Task: estimate the r²SCAN result for calcium vanadium oxide (CaV2O6) (C2/m) (uniaxial strain ∥ [001]: -0.5%).
Answer: lattice constant b 3.640 Å, lattice constant c 7.098 Å, density 3.100 g/cm³, mean distance to the nearest neighbour 1.774 Å, shortest distance from O to its first shell of neighbours 1.621 Å and longest distance from O to its first shell of neighbours 1.983 Å
Experimentally, CaV2O6 (C2/m) has a = 10.063, b = 3.674, c = 7.04 Å (powder, synchrotron X-ray diffraction, on the paper's own axes).

Q: What does SevenNet-0 (machine-learned potential) give for ordered Nb0.4Ta0.6 (C2/m) (remark: without LO-TO splitting)?
A: The highest zone-center phonon frequency is 139 cm⁻¹.

Task: estimate the DD-PBE0 result for AsGeSe (Pnna) ((001) plane strained biaxially by -3%).
Answer: calculated smallest direct gap 2.432 eV

Q: What does AM05 give for Ni3In (P63/mmc) (+4.5% biaxial strain in the (11-20) plane, other dimensions held)?
A: The net magnetic moment is 0.14 μB per atom.

Task: estimate the r²SCAN result for Al5P2As2Sb (R3m) (at 6 GPa).
Answer: calculated smallest direct gap 1.415 eV

Task: estimate the PBEsol result for ordered CdS0.6Te0.4 (I-4m2) (uniaxial strain ∥ [001]: -1.5%) (remark: without LO-TO splitting).
Answer: highest zone-center phonon frequency 270 cm⁻¹

Task: estimate the r²SCAN result for LaPdSn (P63/mmc).
Answer: bulk modulus 72 GPa

Q: What does r²SCAN give for ordered AlP0.8As0.2 (I-4) (under an applied pressure of 2 GPa)?
A: The change in volume is -2.150 %.

Q: What does PET-OMat-S (machine-learned potential) give for calcium yttrium boride (CaYB4) (P6/mmm)?
A: The lowest optical phonon at the zone centre (negative if imaginary) is 167.4 cm⁻¹.

Task: estimate the PET-OMat-S (machine-learned potential) result for strontium gold indium germanide (SrAuIn2Ge) (I4mm).
Answer: shear modulus (Hill average) 22.99 GPa, Young's modulus (Hill average) 60.05 GPa, elastic constant C11 75.38 GPa, elastic constant C12 39.58 GPa, elastic constant C13 35.42 GPa and elastic constant C33 94.30 GPa

Task: estimate the rSCAN result for BaCl5FSi (I4mm) (remark: doubtful: it includes the strain energy of another functional's geometry).
Answer: formation energy -2.03 eV per atom

Task: estimate the PBEsol result for AcBrS (P4/nmm) (uniaxial strain ∥ [001]: -2.4%).
Answer: lowest optical phonon at the zone centre (negative if imaginary) 64.15 cm⁻¹, mean electronic relative permittivity 5.086, long-wavelength refractive index (mean over directions) 2.255 and birefringence (extraordinary less ordinary index) -0.107

Task: estimate the PET-MAD-S 1.6 (machine-learned potential) result for CsRbHfBr6 (I-4).
Answer: shear modulus (Hill average) 6.30 GPa, Young's modulus (Hill average) 16.11 GPa, highest zone-centre vibration of the computed cell 202.8 cm⁻¹, energy of mixing from Rb2HfBr6 and Cs2HfBr6 in the I4/m structure 1.727 meV/atom, Poisson's ratio (Hill average) 0.279 and longitudinal speed of sound in a polycrystal 2.115 km/s

Q: What does rVV10 give for Cl2FPbTl (P2_1/m)?
A: The formation energy is -1.58 eV per atom.

Q: What does r²SCAN give for CaLaAu2 (Fm-3m)?
A: The volume is 25.2 Å³ per atom.

Q: What does MACE-MPA-0 (machine-learned potential) give for AgCuMgSnTe4 (I-4) (uniaxial strain ∥ [001]: -2%)?
A: The energy relative to the unstrained cell is 0.867 meV/atom and the uniaxial stress, positive in tension is -0.412 GPa.